Simulation summary

[vdW-DF-C09] CuO2F (C2221), -2% biaxial strain in the (001) plane: volume = 9.9 Å³ per atom
[r2SCAN] orthorhombic HgPt4Zn3Zr8 (Immm, orthorhombic): volume = 18.7 Å³ per atom
[r2SCAN0] monoclinic ordered Al0.5Ga0.5S (Cm, monoclinic), same cell size and shape as AlGaSe2: theoretical minimum direct band gap = 3.348 eV
[MS-B86bl] monoclinic Hf2O8SiTi (P2/m, monoclinic), at 3 GPa: volume = 10.8 Å³ per atom
[PBEsol] SrCaPb2Te4 (Imma), Imma order with 46% unlike pairs: enthalpy of formation = -0.99 eV/atom
[optPBE-vdW] monoclinic AsO2 (C2/m, monoclinic) (remark: doubtful): m_h* (harmonic average over directions) = 0.965 m0
[LDA] tetragonal AgBaO4Sb (P-42c, tetragonal) (remark: doubtful: it includes the strain energy of another functional's geometry): enthalpy of formation = -1.44 eV/atom
[GFN1-xTB (tight binding)] hexagonal Mo3Se8Ta (P-6m2, hexagonal), -0.8% isotropic strain within the (0001) plane (remark: doubtful: it relaxed to a cell whose proportions differ from the given one's by over 8%): DOS within ~0.4 eV of E_F = 0.340 states/eV per atom, energy relative to the unstrained structure = 1.205 meV atom⁻¹, avg. in-plane stress (+ = tension) = -1.301 GPa
[MS-B86bl] tetragonal Ge2Mn (I4/mmm, tetragonal): magnetic moment per atom = 0.33 Bohr magnetons per atom
[rev-vdW-DF2] trigonal Al2GeO6Zn (P-3m1, trigonal): crystallographic density D_x = 4.441 g/cc, ⟨d_NN⟩ = 1.848 Å, lattice parameter a = 2.996 Å, unit-cell edge length c = 13.85 Å, mean bond length between the Al site and its 4 nearest neighbours = 1.795 Å
[SevenNet-0 (machine-learned potential)] Li2TiN2 (P-3m1): enthalpy of formation = -1.10 eV/atom
[r2SCAN] monoclinic MgN2Si (Cm, monoclinic): VRH shear modulus G = 105.8 GPa, E_VRH = 267.0 GPa, Voigt-Reuss-Hill Poisson ratio ν_VRH = 0.262, longitudinal sound velocity v_l (polycrystalline) = 10.21 km/s, transverse wave speed c_T in a polycrystalline solid = 5.798 km/s; vs expt.: MgN2Si (Pna21): shear modulus 113 GPa (powder), Young's modulus 281 GPa (powder), Poisson's ratio 0.246 (powder), longitudinal speed of sound 10.33 km/s (polycrystal), transverse speed of sound 5.99 km/s (polycrystal)
[MACE-MPA-0 (machine-learned potential)] cubic FeGaMn6N2 (Fm-3m, cubic): volume = 10.6 Å³ per atom
[BEEF-vdW] Hf3Mo2C2N3 (R3m), at 5 GPa: DOS within ~0.2 eV of E_F = 0.389 states/eV per atom
[HISS] monoclinic C10H8N6 (P21, monoclinic), at 1.5 GPa (remark: doubtful): m_h* (harmonic average over directions) = 5.887 m0
[TPSS] cubic PtW3 (Pm-3n, cubic): volume = 15.5 Å³ per atom